First-principles data

With HLE16, we obtain for the (11-20) surface of KCuTe in P-6m2 (6.6 Å film) an electron affinity of 2.5 eV.
With DFT-LDA, we obtain for a two-dimensional crystal of ordered Sn0.5Ge0.5Se2 in P2/m (1 ML) an electron affinity of 5.6 eV.
Calculations on the (100) surface plane of Na3GaI4 in I4/mmm (slab thickness = 9.6 Å) with DFT (PBEsol) yield an electron affinity of 2.5 eV.
Calculations on the (0001) surface plane of ordered Sn0.5Ge0.5 in P63/mmc (film thickness: 7.1 Å, termination: H) with DFT-LDA yield an electron affinity of 4.1 eV.
Calculations on a two-dimensional crystal of SbBO3 in P-1 (1 ML) with HSE06+D3(BJ) yield an electron affinity of 2.0 eV.
Calculations on the (100) surface plane of Cs2TlCl5 in I4mm (slab thickness = 11.6 Å) with HISS+SOC yield an electron affinity of 4.3 eV.
With optB88-vdW, we obtain for a two-dimensional crystal of AlCl3 in R-3 (4-layer slab) an electron affinity of 2.7 eV.
With HSE06 hybrid DFT, we obtain for the (100) surface plane of InGa5N6 in C2 (slab thickness = 9.7 Å) an electron affinity of 4.0 eV.
With HSE06 hybrid DFT, we obtain for the (100) surface plane of K5H4F in Immm (slab thickness = 5.9 Å) an electron affinity of 0.7 eV.
Calculations on the (10-10) surface of InAl2P2As in P63mc (10.4 Å film) with LAK yield an electron affinity of 3.7 eV.
With rev-vdW-DF2, we obtain for a slab model of the (11-20) surface of Sr2AsI (thickness: approx. 9 Å, indexing: ordered cell, substitution: N for outermost As) an electron affinity of 2.0 eV.
Calculations on the (001) surface plane of AgSbS2 in P2/c (slab thickness = 5.4 Å) with HSEsol yield an electron affinity of 4.2 eV.
With HSE06 hybrid DFT, we obtain for the (11-20) surface of SrGeTeO6 in P312 (7.6 Å film) an electron affinity of 4.4 eV.
With HISS+SOC, we obtain for a (001) film of RhNbO4 (about 13 Å thick (on the ordered crystal's own axes), with Se for the outermost O) an electron affinity of 5.1 eV.
Calculations on the (100) surface of Zn2SnGeAs4 in I-4 (8.6 Å film) with HSE06 hybrid DFT yield an electron affinity of 4.6 eV.
Calculations on the (100) surface plane of BaLaFeO4 in I4mm (slab thickness = 9.4 Å) with HSE06 hybrid DFT (remark: doubtful) yield an electron affinity of 2.3 eV.
Calculations on the (0001) surface plane of Sr3As2 in P-3m1 (slab thickness = 20.2 Å) with HSE06 hybrid DFT yield an electron affinity of 1.7 eV.
Calculations on a two-dimensional crystal of gamma-InSe in R3m (2-layer slab) with PBEsol+D3(BJ) yield an electron affinity of 4.6 eV. As measured, InSe (layered, R3m) has an electron affinity of 4.45 eV (few layers).
Calculations on the (11-20) surface plane of Cs2LiIrBr6 in P-3m1 (slab thickness = 11.2 Å) with TASK yield an electron affinity of 3.3 eV.
With TASK, we obtain for the (100) surface plane of Li2WO4(IV) (slab thickness = 9.8 Å) an electron affinity of 1.3 eV.
Calculations on a slab model of the (11-20) surface of ordered Mg0.5Hg0.5I (thickness: approx. 8 Å, indexing: ordered cell, substitution: Cl for outermost I) with rVV10 yield an electron affinity of 3.3 eV.
With HISS, we obtain for the (010) surface of Sr2Sc2O5 in C2/m (8.2 Å film) an electron affinity of 1.0 eV.
With DFT (PBEsol), we obtain for the (11-20) surface plane of In3GaPSb3 in R3m (slab thickness = 6.6 Å) an electron affinity of 4.6 eV.
With DFT-LDA, we obtain for the (001) surface plane of scheelite-type CaMoO4 (slab thickness = 8.5 Å) an electron affinity of 4.5 eV.